Benchmark for ZrPtGa (P-62c)

Lattice constant a
- calculated, r²SCAN: 7.154 Å
- lab: 7.145 Å (X-ray diffraction)

Lattice constant c
- calculated, r²SCAN: 7.126 Å
- lab: 7.063 Å (X-ray diffraction)